## Mg2Zn2S3Se [#160]
LDA results
volume: 20.9 Å³ per atom

## Hg3Zn2CdSe3Te3 [#8]
GGA-PBEsol results
volume: 29.3 Å³ per atom

## SrNbNO2 [P4/mmm]
MACE-MPA-0 (machine-learned potential) results
volume: 13.7 Å³ per atom

## C5H13Cl3N2Zn [P21]
HSE06+D3 results
volume: 10.8 Å³ per atom
experiment: volume 11.21 Å³/atom (293 K, diffraction)